LDA predicts that orthorhombic VPdAu [Pmmm] (+2% [001] uniaxial strain) has a mean density of states in a window of roughly ±0.2 eV centred on E_F of 0.813 states/eV per atom.
PBEsol predicts that Zr4AlIn [Pmma] has a computed band gap of 0.00 eV.
PBEsol gives orthorhombic BaSrZr2O6 [Amm2] a volume of 14.4 A^3/atom.
LDA (VWN) gives trigonal GeAs4STe6 [P-3m1] a hole eff. mass (directional harmonic avg.) of 0.205 m_0.
PET-MAD-S 1.6 (machine-learned potential) gives Cd2Hg3S5 [R3m] (+1.2% uniaxial strain along [1-100]) a strain energy E_s of 0.412 meV per atom and a σ (uniaxial, tension positive) of 0.445 GPa.
MN15-L predicts that monoclinic NbRu3O8 [C2/m] has a mean density of states in a window of roughly ±0.4 eV centred on E_F of 0.604 states/eV per atom.
PBEsol gives orthorhombic Au9CuAg2 [Cmmm] (8 GPa) a mean density of states in a window of roughly ±0.4 eV centred on E_F of 0.264 states/eV per atom.
PET-MAD-S 1.6+D3(BJ) (machine-learned potential) gives monoclinic C2H6Hg [P2_1/c] (remark: doubtful: it relaxed to a cell whose proportions differ from the given one's by over 8%) an E_f of -0.02 eV/atom.
LDA predicts that tetragonal Fe2NiAlC [P4/mmm] has a C13 of 125.8 GPa, a C33 of 451.3 GPa, a C44 of 86.31 GPa, a maximum site-projected spin moment of 0.596 μ_B, an E_MCA (positive: easy axis, negative: easy plane) of -0.031 meV per atom and a magnetocrystalline anisotropy constant K (K > 0 for an easy axis) of -0.510 MJ/m³.
PET-OMat-S (machine-learned potential) predicts that orthorhombic Nb3VCr2Co2 [Cmmm] has a volume of 14.0 A^3/atom.
PBEsol gives tetragonal Sr2TeSe2 [I4/mmm] a computed band gap of 0.69 eV.
SevenNet-0 (machine-learned potential) gives monoclinic MnCo4Pt [P2/m] a bulk modulus B of 169 GPa.
HSE06+D3 predicts that monoclinic C4H8N2O4 [C2/m] has a volume of 9.2 A^3/atom. Measurements on it find a volume of 9.35 Å³/atom (diffraction).
rVV10 gives Ne [Fm-3m] (at 4 GPa) a polycrystalline shear modulus in the Voigt-Reuss-Hill approximation of 8.52 GPa, a VRH Young's modulus of 22.99 GPa, a C11 of 30.99 GPa, a C12 of 22.56 GPa and a C44 of 13.60 GPa.
GW (G0W0@HSE06) predicts that trigonal AgGaS2 [P3m1] (-1.5% [11-20] uniaxial strain) has a computed E_g (direct) of 1.901 eV. When unstrained AgGaS2 (I-42d) is measured, the band gap is 2.7 eV (77 K, photoluminescence excitation).
PET-OMat-S+D3(BJ) (machine-learned potential) predicts that o-HfO2 [Pca2_1] (-0.75% [001] uniaxial strain) has a volume of 11.0 A^3/atom. Experiment gives unstrained HfO2 (P21/c) a volume of 11.53 Å³/atom (diffraction).